Simulation summary

fluorite-type Al2Cu / DFT (LDA) / density of states within about 0.2 eV of the Fermi level: 0.286 states/eV per atom / mean Fermi velocity: 11.29 10⁵ m/s
beta-Si3N4, biaxially strained by +1.5% in the (11-20) plane / DFT (PBEsol) (remark: without LO-TO splitting) / top optical phonon: 1016 cm⁻¹ [experimental value: unstrained Si3N4 (P63/m): highest zone-centre phonon = 1047 cm⁻¹ (Raman)]